Crystal; Symmetry; System; experiment; Functional; Remark; Result
dhcp copper; -; -; -; DFT-LDA; doubtful: it includes the strain energy of another functional's geometry; energy relative to the fcc structure 5.03 meV/atom
rock-salt zirconium(III) nitride; Fm-3m, No. 225; -; bulk modulus 216 GPa (single crystal, from measured single-crystal elastic constants); DFT-LDA; -; bulk modulus 284 GPa
vacancy-ordered double perovskite caesium hexachloroplumbate(IV); -; P = 1.5 GPa; -; DFT (PBE); -; computed band gap 1.14 eV
tungsten(IV) telluride; -; nanosheet; -; DFT (PBEsol); -; mean in-plane Young's modulus of the sheet 96.54 N/m
AsLaRh; I41md, No. 109; +3% [110] uniaxial strain; -; DFT (PBEsol); -; computed band gap 0.00 eV
cubic caesium tin bromide; Pm-3m, No. 221; +0.5% (110) biaxial strain; -; DFT (r2SCAN); -; "hole mass (harmonic mean over directions) 0.067 m_e; energy relative to the unstrained cell 0.158 meV/atom; mean in-plane stress, positive in tension 0.177 GPa"
Sc4N3F3; C2; -; -; PET-MAD-S 1.6 (machine-learned potential); -; "shear modulus (Hill average) 53.25 GPa; Young's modulus (Hill average) 140.7 GPa"
Au4InSn; R3; -; -; PET-OMAD-S (machine-learned potential); without LO-TO splitting; top optical phonon 180 cm-1
Al7CoCu4Ir4; Cmm2, No. 35; -; -; MACE-MPA-0 (machine-learned potential); -; "shear modulus (Hill average) 68.95 GPa; Young's modulus (Hill average) 183.5 GPa; Poisson's ratio (Hill average) 0.330; longitudinal speed of sound in a polycrystal 5.272 km/s; transverse speed of sound in a polycrystal 2.654 km/s; elastic Debye temperature 372.4 K"
Al2NP; Ima2, No. 46; -; -; DFT (PBE); doubtful: it includes the strain energy of another functional's geometry; energy of formation -0.74 eV/atom
Ag2HgSe4Sn; I-42m, No. 121; -; Ag2HgSe4Sn (Pmn21): volume 27.13 Å³/atom (diffraction); MACE-MPA-0 (machine-learned potential); -; volume 29.3 Å³/atom
AuSbTe2; R3m; -4.5% biaxial strain in the (11-20) plane, other dimensions held; -; PBE+D3; -; density of states within about 0.2 eV of the Fermi level 0.529 states/eV per atom
Ca4MnS5; P-6m2, No. 187; -; -; DFT (PBE); -; computed band gap 0.95 eV
Mg3SSe2; P3m1, No. 156; -; -; DFT (PBE); -; volume 25.6 Å³/atom
AsCu3Li3P; P3m1, No. 156; -; -; DFT (PBEsol); -; energy of formation -0.37 eV/atom
Al2BGaN4; Cm, No. 8; -; -; DFT-LDA; -; mean electron mass 0.41 m_e
zinc silicon nitride; P3m1, No. 156; +3% (11-20) biaxial strain; -; PET-MAD-S 1.6 (machine-learned potential); -; "energy relative to the unstrained cell 21.83 meV/atom; mean in-plane stress, positive in tension 10.56 GPa"
Ba2HfO6Pb; Fm-3m, No. 225; keeping the Ba2PbTiO6 lattice; -; DFT (r2SCAN); -; lowest optical phonon at the zone centre (negative if imaginary) -90.66 cm⁻¹
Li3NbO8; I-42m; -; -; DFT (PBEsol); -; mean electron mass 0.89 m_e
antiperovskite CCo3Sn; Pm-3m, No. 221; -; -; SevenNet-0 (machine-learned potential); -; volume 11.3 Å³/atom
K2NiF4-type distrontium titanate; -; -; volume 13.58 Å³/atom (diffraction); DFT (PBEsol); -; volume 13.4 Å³/atom
WMoRuO9; P4mm; +2% biaxial strain in the (110) plane; -; DFT (PBEsol); -; "lattice constant a 3.779 Å; lattice constant c 11.53 Å; density 5.296 g/cm³; strain normal to the (110) plane -1.715 %"
cubic rhenium(VI) oxide; -; +1.5% (110) biaxial strain; -; PET-OMat-S (machine-learned potential); -; "energy relative to the unstrained cell 7.726 meV/atom; mean in-plane stress, positive in tension 5.953 GPa"
AlB3N4; Imm2, No. 44; -; -; GFN1-xTB (tight binding); doubtful: it relaxed to a cell whose proportions differ from the given one's by over 8%; computed smallest direct gap 1.407 eV